First-principles data

CdZnTe2 (R3m), -3.6% biaxial strain in the (0001) plane by HSE06@PBE → calculated electronic band gap 1.30 eV
Sb (P6₃/mmc) by PET-OMAD-S (machine-learned potential) → B_0 55 GPa; vs lab value: Sb (rhombohedral, R-3m): bulk modulus 38.2 GPa
CoAl (P-6m2) by r²SCAN → atomic volume 12.1 Å^3/atom
SnTiN₂ (R-3m) by r²SCAN → calculated electronic band gap 0.00 eV
C15 CaIr2 (Fd-3m) by PBEsol → density 13.42 g/cm3, average nearest-neighbor distance ⟨d_NN⟩ 2.801 Å, unit cell dimension a 7.491 Å, ⟨d_NN⟩ (Ca site, 16-fold coordination) 3.140 Å; vs lab value: a = 7.545 Å (C15)
In₄Te₂SeS (P3m1), P3m1 atomic arrangement with 25% mixed pairs by PBE+D3(BJ) → atomic volume 31.6 Å^3/atom
H2YGaO4 (Pm), -1% biaxial strain in the (001) plane by HSEsol → calculated electronic band gap 4.82 eV
PbGeP₂ (R3m) by MACE-MPA-0+D3(BJ) (machine-learned potential) → lowest ω_opt(Γ) (< 0 if imaginary) -25.38 1/cm
ordered InP₀.₂₅As₀.₇₅ (R3m) by PBE+D3 → formation enthalpy -0.25 eV per atom
AlIn₂GaAs₂Sb₂ (Pmm2) by LDA → formation enthalpy -0.19 eV per atom
Hf₄PdCd (C2/m) by PBE → shortest Cd–X distance (X in the first shell) 3.028 Å, maximum distance from Cd to its first-shell neighbors 3.250 Å
BiNbO4 (Cmmm) by PBEsol → atomic volume 14.0 Å^3/atom; vs lab value: BiNbO4 (P-1): volume 13.55 Å³/atom (diffraction)
CoNi3Si8 (Pm-3m), +1% biaxial strain in the (001) plane by PBE → strain energy E_s 1.775 meV per atom, mean in-plane stress σ_∥ (positive = tensile) 2.086 GPa
SiO2 (P3121), +1.2% biaxial strain in the (0001) plane by LDA → unit cell dimension a 4.936 Å, unit-cell edge length c 5.370 Å, density 2.642 g/cm3, average nearest-neighbor distance ⟨d_NN⟩ 1.614 Å, shortest Si–X distance (X in the first shell) 1.614 Å, maximum distance from Si to its first-shell neighbors 1.618 Å; vs lab value: unstrained SiO2 (P3221): a = 4.914, c = 5.406 Å (diffraction); unstrained SiO2 (quartz, P3121): density 2.655 g/cm³ (given as specific gravity)
CuO (P4₂/mmc) by MACE-MPA-0 (machine-learned potential) → lowest ω_opt(Γ) (< 0 if imaginary) 141.6 1/cm
ordered MoS₁.₂₅Te₀.₇₅ (Pm), ε_[010] = +3%, uniaxial by PBE+D3(BJ) → strain energy E_s 8.706 meV per atom, σ (uniaxial, tension positive) 4.672 GPa